When LuWO4 (space group P2/c) (at 15 GPa) is calculated with r²SCAN+SOC, the density of states within about 0.4 eV of the Fermi energy is 0.421 states/eV per atom.
When Zn4SeS3F4 (space group P1) is calculated with r²SCAN, the static relative permittivity is 5.
When Pd2InF8 (space group C2/m) (uniaxial strain ∥ [010]: +1%, transverse dimensions constant) is calculated with r²SCAN (remark: without LO-TO splitting), the highest phonon wavenumber at q = 0 (without LO–TO splitting) is 593 1/cm.
When Rb2MgSiSe4 (space group I-42m) is calculated with r²SCAN, the ΔEf is -1.2 eV atom⁻¹.
When CaMgIn2 (space group Fm-3m) is calculated with GGA-PBEsol, the lowest zone-centre optic mode frequency (negative when imaginary) is 82.76 1/cm.
When MnAu2Ga (space group Fm-3m) (uniaxial [110] strain of +1.2%) is calculated with r²SCAN+rVV10, the density of states within about 0.2 eV of the Fermi energy is 0.358 states/eV per atom, the mean carrier speed at the Fermi energy is 9.328 10⁵ m/s, the near-EF spin polarization is -21.88 % and the largest local spin magnetic moment μ_spin is 4.208 μ_B.
When RbBrF2 (space group P63/mmc) (+0.75% shear strain between [0001] and [1-100]) is calculated with LDA, the elastic strain energy is -0.004 meV atom⁻¹ and the shearing stress is -0.019 GPa.
We ran revPBE0 on Mn3ZnS2Te2 (space group Pm) (shear strain of +3.6% between the [001] and [010] directions) and found that its largest local spin magnetic moment μ_spin is 4.512 μ_B.
When Ni2B (space group P-62m) is calculated with AM05 (remark: doubtful: it includes the strain energy of another functional's geometry), the ΔEf is -0.3 eV atom⁻¹. When Ni2B (tetragonal, I4/mcm) is measured, the formation enthalpy is -63.8 kJ/mol (298 K).
When Cs5AgCl4 (space group I4/mmm) is calculated with GW (G0W0@r²SCAN), the theoretical minimum direct band gap is 3.452 eV.
We ran SCAN on InGa3Sb4 (space group P-43m) and found that its volume is 30 A^3/atom.
When PtRhAl2 (space group I4/mmm) is calculated with PET-OMat-S (machine-learned potential), the volume is 14 A^3/atom.
We ran optB86b-vdW on 10H-SiC (space group P3m1) (at a pressure of 8 GPa) and found that its volume is 10 A^3/atom. When SiC (P3m1) at ambient pressure is measured, the volume is 10.34 Å³/atom (diffraction).
When BaAsH (space group R3m) is calculated with r²SCAN0, the theoretical energy gap is 2.2 eV.
We ran BEEF-vdW on AsSe2S3F (space group P1) (remark: doubtful: it relaxed to a cell whose proportions differ from the given one's by over 8%) and found that its ΔEf is -0.4 eV atom⁻¹.
When ordered TiGa0.5Al1.5 (space group Cmmm) is calculated with GGA-PBEsol, the lowest zone-centre optic mode frequency (negative when imaginary) is 162.4 1/cm, the dimensionless electron–phonon coupling λel-ph is 0.211 and the electron mean free path λ (300 K) is 10.15 nm.